Computed values

| crystal | symmetry | case | theory | remark | result | expt. |
|---|---|---|---|---|---|---|
| Sr₂NbTiO₆ | P4/mmm | +2% uniaxial strain along [001], other dimensions held | r2SCAN+SOC | - | density of states within about 0.2 eV of the Fermi energy 0.211 states/eV per atom | - |
| SnGe₂N₄ | R3m | - | DFT (PBEsol) | - | lowest zone-center optical phonon frequency (negative if imaginary) 122.1 cm⁻¹ | - |
| HfSn₂GeO₈ | Pm | - | SevenNet-l3i5 (machine-learned potential) | without LO-TO splitting | highest-frequency Γ mode without LO–TO splitting 754 cm⁻¹ | - |
| MnHgTe₂ | R3m | - | DFT-LDA | not the ground state | net magnetic moment μ 1.23 μB per atom | - |
| TiSiC2 | P63mc | - | DFT (r2SCAN) | - | volume 11.7 Å³/atom | - |
| Mg₃Al₂N₄ | C2/c | -2.25% biaxial strain in the (010) plane, other dimensions held | PET-MAD-S 1.6 (machine-learned potential) | - | strain energy 9.360 meV/atom; average of the two in-plane principal stresses (tension taken as positive) -6.405 GPa | - |
| HfSn3O8 | Cmmm | -1.5% biaxial strain in the (001) plane | mBJ | - | computed bandgap energy 3.53 eV | - |
| In₆N₅P | P3m1 | - | PET-OMat-S (machine-learned potential) | without LO-TO splitting | highest-frequency Γ mode without LO–TO splitting 534 cm⁻¹ | - |
| L11 PdPt | R-3m | - | DFT (PBEsol) | - | volume 14.7 Å³/atom | - |
| AgAl | R3̄m | - | RPBE | - | volume 17.4 Å³/atom | - |
| SiCu3 | Pm-3m | - | MACE-MPA-0 (machine-learned potential) | - | lowest zone-center optical phonon frequency (negative if imaginary) 131.1 cm⁻¹ | - |
| ordered Mg₀.₅Zn₀.₅F₂ | Cmmm | - | PET-MAD-S 1.6 (machine-learned potential) | without LO-TO splitting | highest-frequency Γ mode without LO–TO splitting 522 cm⁻¹ | - |
| Y₂InN₃ | I4/mmm | - | DFT (PBEsol) | - | harmonic average of the effective mass of holes over crystal directions 0.367 m_0; Hill-averaged shear modulus GH 110.4 GPa; polycrystalline Young's modulus (Hill) 271.7 GPa; C11 318.6 GPa; C12 76.05 GPa | - |
| TaB (tantalum monoboride) | Fm3̄m | - | RPBE | - | volume 12.3 Å³/atom | TaB (Cmcm): volume = 11.21 Å³/atom (diffraction) |
| Zn₂SnO₄ (zinc orthostannate) | Pbam | - | DFT (PBEsol) | doubtful | harmonic average of the effective mass of holes over crystal directions 4.275 m_0 | - |
| hexagonal lanthanum oxide | - | -2.4% biaxial strain in the (0001) plane | DFT (PBEsol) | without LO-TO splitting | highest-frequency Γ mode without LO–TO splitting 443 cm⁻¹ | unstrained La2O3 (P-3m1): highest zone-centre phonon = 408 cm⁻¹ (single crystal, Raman spectroscopy) |
| CuTaO₃ | R3̄c | - | MACE-MPA-0 (machine-learned potential) | - | Hill-averaged shear modulus GH 71.90 GPa; polycrystalline Young's modulus (Hill) 193.2 GPa; highest Γ-point phonon frequency of the simulation cell 809.2 cm⁻¹; νH 0.343; polycrystalline P-wave velocity 5.942 km/s; transverse sound velocity vt of the polycrystalline aggregate 2.902 km/s | - |
| Y₂ScAlO₆ | Fm3̄m | - | DFT (PBE) | - | harmonic average of the effective mass of holes over crystal directions 0.835 m_0 | - |
| CoPt2NiAl4 | Pm | - | revPBE | doubtful: it includes the strain energy of another functional's geometry | ΔHf -0.65 eV/atom | - |
| ordered AlSe₀.₅S₀.₅ | R3m | at 3 GPa | r2SCAN+rVV10 | - | CBM effective mass 0.44 m_0 | - |
| HfSiC₂ | P3m1 | on the lattice of TiSiC2 | DFT (r2SCAN) | - | mean nearest-neighbour distance 1.903 angstrom; average nearest-neighbor distance at the 4-coordinate Hf site 2.053 angstrom | - |
| D019 yttrium trialuminide | - | -3.6% biaxial strain in the (0001) plane | RPBE | - | average of the two in-plane principal stresses (tension taken as positive) -4.300 GPa | - |
| GaAl₅P₃Sb₃ | Cm | -1% uniaxial strain along [010] | DFT-LDA | - | computed bandgap energy 0.00 eV | - |
| ordered SnS₀.₅Se₀.₅ | Pmn2₁ | -1% biaxial strain in the (010) plane | rev-vdW-DF2 | - | computed min. direct gap 0.782 eV | - |